formula & symmetry & case & method & remark & result & observed \\
\hline
F6 Pb1 Rb2 Zn1 & Fm$\bar{3}$m & at the lattice parameters of Rb$_{2}$CdZnF$_{6}$ & HSE06 hybrid DFT & - & computed direct band gap 6.161 eV & - \\
Re2STe3 & P-3m1 & - & DFT-LDA & - & density of states N(E) averaged over approximately E$_{F}$ ± 0.4 eV 0.862 states/eV per atom & - \\
Rb2CrF5 & P4/mmm & +3% biaxial strain in the (001) plane & PBEsol+DMFT & - & computed energy gap 4.18 eV & - \\
Al1 La2 Si1 & Pmc2$_{1}$ & - & vdW-DF3-opt2 & - & density of states N(E) averaged over approximately E$_{F}$ ± 0.2 eV 0.992 states/eV per atom & - \\
Cu1 Mo1 Ru2 & P4/mmm & - & DFT (PBEsol) & - & intraband plasma frequency ω$_{p}$ (E ∥ c) 3.236 eV; ρ × λ (directional average) 11.18 10⁻¹⁶ Ω m²; ρλ figure of merit for basal-plane transport 8.938 10⁻¹⁶ Ω m²; product of resistivity and electron mean free path along the c direction 22.41 10⁻¹⁶ Ω m²; isotropic Poisson ratio (VRH) 0.371 & - \\
Al2 Cu2 S3 Te1 & C2 & (100) biaxial strain, ε = +0.75% & r2SCAN meta-GGA & - & lattice parameter a 12.00 Å; lattice parameter b 5.518 Å; lattice constant c 5.528 Å; crystal density 4.102 g/cm³; mean distance to the closest neighbouring atom 2.326 Å; shortest bond length from S to its first coordination sphere 2.278 Å & - \\
AgInS2 & Pmn21 & - & HISS & - & average volume per atom 24.9 A^3/atom & AgInS2 (R-3m): volume 19.76 Å³/atom (diffraction) \\
KNaCa2Br6 & R3 & on the lattice of KNaSr2Br6 & HSE06 hybrid DFT & without LO-TO splitting & highest Γ-point phonon frequency 182 cm⁻¹ & - \\
Ge2 Nb3 Si1 W3 & P$\bar{6}$2m & - & rev-vdW-DF2 & - & computed energy gap 0.00 eV & - \\
Cs1 N2 P1 & Fd$\bar{3}$m & - & rVV10 & - & average volume per atom 14.2 A^3/atom & - \\
As1 In1 S1 & P2$_{1}$/m & +2.4% [100] uniaxial strain, lateral dimensions fixed & HSE06 hybrid DFT & - & computed energy gap 0.00 eV & - \\
Hf1 Mg1 O6 Y2 & R$\bar{3}$ & - & DFT (PBEsol) & - & Debye temperature derived from elastic moduli 473.9 K & - \\
As1 B2 P1 & P$\bar{4}$m2 & at p = 16 GPa & PET-OMat-S (machine-learned potential) & - & average volume per atom 11.7 A^3/atom & - \\
ilmenite-type cadmium metastannate & - & biaxially strained by +2.4% in the (10$\bar{1}$0) plane, cell otherwise fixed & TPSS & - & computed direct band gap 1.149 eV & unstrained CdSnO3 (ilmenite, R-3): band gap 3.07 eV \\
Al1 Ga1 N2 & P4/nmm & at p = 8 GPa & r2SCAN meta-GGA & - & average volume per atom 8.6 A^3/atom & - \\
Cd1 Pb2 Sn1 Te4 & P2/m & - & SCAN & - & ΔE$_{f}$ -0.33 eV per atom & - \\
Fe1 Nb5 & Cmmm & - & HISS & - & average volume per atom 16.6 A^3/atom & - \\
Cu2 Ge1 Ni3 & Cmmm & - & HSEsol & - & density of states N(E) averaged over approximately E$_{F}$ ± 0.2 eV 0.260 states/eV per atom & - \\
cubic boron arsenide & F$\bar{4}$3m & - & GFN1-xTB (tight binding) & - & average volume per atom 13.1 A^3/atom & volume 13.63 Å³/atom (diffraction) \\
Ag3 Fr1 P2 Rb2 & R$\bar{3}$m & - & MS2 & - & ΔE$_{f}$ -0.29 eV per atom & - \\
Ca4 Se3 Te1 & R$\bar{3}$m & - & HSE06 hybrid DFT & - & computed energy gap 2.32 eV & - \\
CaInGe & P63/mmc & - & r2SCAN meta-GGA & - & density of states N(E) averaged over approximately E$_{F}$ ± 0.2 eV 0.449 states/eV per atom; intraband plasma frequency ω$_{p}$ (isotropic average) 4.792 eV; Drude ħω_p (ab-plane component) 4.834 eV; intraband plasma frequency ω$_{p}$ (E ∥ c) 4.709 eV; ρ × λ (directional average) 18.04 10⁻¹⁶ Ω m²; ρλ figure of merit for basal-plane transport 18.64 10⁻¹⁶ Ω m² & - \\
Co2 Mg3 Nb3 & P$\bar{6}$2m & - & PET-OMat-S (machine-learned potential) & without LO-TO splitting & highest Γ-point phonon frequency 363 cm⁻¹ & - \\
Rb2 Te5 & C2/m & - & PET-OMAD-S (machine-learned potential) & without LO-TO splitting & highest Γ-point phonon frequency 137 cm⁻¹ & - \\
Al2 In1 P2 Sb1 & Cm & - & DFT (PBEsol) & doubtful & hole conductivity effective mass (directional harmonic mean) 0.213 m_e & - \\
LiYSSe & R3m & - & DFT (PBEsol) & - & ε$_{s}$ 17.8 & - \\
hcp Al & P63/mmc & +1.6% uniaxial strain along [0001], other dimensions held & HSE06 hybrid DFT & - & average v$_{F}$ 16.46 10⁵ m/s; σ$_{uniaxial}$ (tensile > 0) 2.578 GPa & - \\
Cu2 Ni3 Y1 & P6/mmm & (0001) biaxial strain, ε = -0.75% & HSE12s+SOC & - & average volume per atom 13.8 A^3/atom & - \\
Mo1 Nb1 Ti1 Zn1 & P4mm & - & DFT-LDA & - & average volume per atom 15.2 A^3/atom & - \\
MoGaOBr4 & C2 & - & HSE06 hybrid DFT & - & largest local spin magnetic moment μ$_{spin}$ 0.523 μB & - \\
Au5 Pt1 & Cmmm & (100) biaxial strain, ε = -2.4% & HSE06 hybrid DFT & - & density of states N(E) averaged over approximately E$_{F}$ ± 0.2 eV 0.234 states/eV per atom; strain energy 5.793 meV atom⁻¹; average in-plane stress (tensile positive) -2.998 GPa & - \\
Au2 Mg1 Si2 Ti1 & P$\bar{6}$m2 & - & PBEsol+SOC & - & magnetic moment 0.03 μB per atom & - \\